compound & symmetry & case & functional & remark & result & expt. \\
\hline
Cr2InB & P63/mmc & - & PET-OMat-S (machine-learned potential) & - & C$_{44}$ 90.74 GPa; ν$_{VRH}$ 0.208; polycrystalline P-wave velocity 5.767 km/s; aggregate shear-wave velocity V$_{S}$ 3.503 km/s; θ$_{D}$ from elastic constants 487.7 K & - \\
K$_{4}$CdP$_{2}$ & R$\bar{3}$m & lattice fixed to that of K$_{4}$CdAs$_{2}$ & LDA & - & electron band mass 0.25 m0 & - \\
MnIrCoGe & F$\bar{4}$3m & under 9 GPa pressure & PET-OMat-S (machine-learned potential) & - & atomic volume 12.7 A^3/atom & - \\
LaCuAl$_{3}$ & Fmm2 & - & PET-OMat-S (machine-learned potential) & - & atomic volume 19.8 A^3/atom & - \\
ZrAlC$_{2}$ & P4/mmm & - & PBEsol & - & ΔH$_{f}$ -0.01 eV per atom & - \\
GaAl2N3 & P3m1 & -3% uniaxial strain along [0001], other dimensions held & r2SCAN0 & - & calculated bandgap 5.47 eV & GaAl2N3 (alloy, P63mc): band gap = 4.87 eV (film, optical transmittance and reflectance) \\
BaZn$_{2}$Si & R$\bar{3}$m & lattice fixed to that of BaCu$_{2}$Si & PBEsol & - & basal-plane resistivity scaling figure of merit (ρ$_{0λ}$) 12.09 10⁻¹⁶ Ω m²; (ρλ)_c 16.03 10⁻¹⁶ Ω m² & - \\
V$_{6}$WMo & P4/mmm & - & PBEsol & - & K$_{0}$ 223 GPa & - \\
Ti$_{2}$Ir & I4/mmm & - & PBEsol & without LO-TO splitting & highest Γ-point phonon frequency 358 cm-1 & - \\
LuSc4 & I4/mmm & - & PBEsol & - & crystallographic density D$_{x}$ 4.850 g/cm³; average distance from each atom to its closest neighbor 3.225 Å; lattice parameter along the a axis 3.256 Å; unit-cell parameter c 22.91 Å; average Lu-site bond length (12 nearest neighbors) 3.280 Å & - \\
Fr$_{2}$BaSrF$_{6}$ & Fm$\bar{3}$m & - & PET-MAD-S 1.6 (machine-learned potential) & - & Γ-point frequency of the computational cell's topmost phonon branch 418.5 cm-1 & - \\
NaCd$_{2}$InSe$_{2}$S$_{2}$ & Fmm2 & - & PBEsol & - & atomic volume 27.2 A^3/atom & - \\
Sr$_{2}$Au$_{3}$Sn & R$\bar{3}$m & - & PBEsol & without LO-TO splitting & highest Γ-point phonon frequency 166 cm-1 & - \\
CaLa$_{2}$Zn & P4/mmm & (100) plane strained biaxially by -1.6% & HSE06 & without LO-TO splitting & highest Γ-point phonon frequency 147 cm-1 & - \\
cubic Laves phase CaAl$_{2}$ & - & - & PET-MAD-S 1.6 (machine-learned potential) & - & atomic volume 21.3 A^3/atom & volume = 21.49 Å³/atom (diffraction) \\
SiN$_{2}$ & Pa$\bar{3}$ & (001) plane strained biaxially by -2.4% & PBEsol & - & calculated bandgap 5.27 eV & - \\
orthorhombic copper germanate & - & uniaxial ε_[010] = -1.5%, ε$_{⊥}$ = 0 & TPSSh & not the ground state & magnetic moment 0.20 μB per atom & - \\
InGa$_{3}$PSb$_{3}$ & P3m1 & -3% [1$\bar{1}$00] uniaxial strain & r2SCAN & - & atomic volume 27.7 A^3/atom & - \\
Pt2AgCu & P4mm & - & rev-vdW-DF2 & - & atomic volume 15.1 A^3/atom & - \\
WInO$_{4}$ & P2$_{1}$/c & - & r2SCAN & - & lattice parameter along the a axis 5.714 Å; unit-cell parameter b 4.757 Å; unit-cell parameter c 5.697 Å; crystallographic density D$_{x}$ 8.320 g/cm³; average distance from each atom to its closest neighbor 1.971 Å; β angle of the conventional unit cell 110.8 ° & - \\
iron monosilicide & Pm$\bar{3}$m & (110) plane strained biaxially by -2% & TPSS & doubtful: the average over energy may be far from the value at the Fermi level itself, and can even change the other way & density of electronic states g(E) within roughly 0.2 eV on either side of the Fermi level 0.285 states/eV per atom & - \\
La$_{2}$Rh$_{2}$Au & P2/m & - & HSE06 & - & atomic volume 23.2 A^3/atom & - \\
GdYO$_{2}$F$_{2}$ & C2/m & - & r2SCANh & - & magnetic moment 1.17 μB per atom & - \\
BaO2 & Immm & - & LDA & without LO-TO splitting & highest Γ-point phonon frequency 907 cm-1 & BaO2 (I4/mmm): highest zone-centre phonon = 843 cm⁻¹ (powder, Raman) \\